1. LiAgMnO<sub>2</sub> (space group C2/c, monoclinic): PBE+U net magnetization 0.0 μB per atom
2. PtMoS<sub>2</sub>Te<sub>2</sub> (space group P-6m2, hexagonal): PBE+D3(BJ) mass per unit volume 8.154 g/cm³, average distance from each atom to its closest neighbor 2.576 Å, lattice parameter along the a axis 3.474 Å, c lattice constant 11.89 Å, average nearest-neighbor distance at the 6-coordinate Pt site 2.444 Å
3. T-phase BiFeO<sub>3</sub>: PBEsol (remark: not the ground state) enthalpy of formation -1.2 eV per atom
4. diamond-cubic Ge (space group Fd-3m), at 8 GPa: PBE+D3(BJ) volume per atom 21 Å3/atom [experiment: Ge (Fd-3m) at ambient pressure: volume 22.64 Å³/atom (298 K, diffraction)]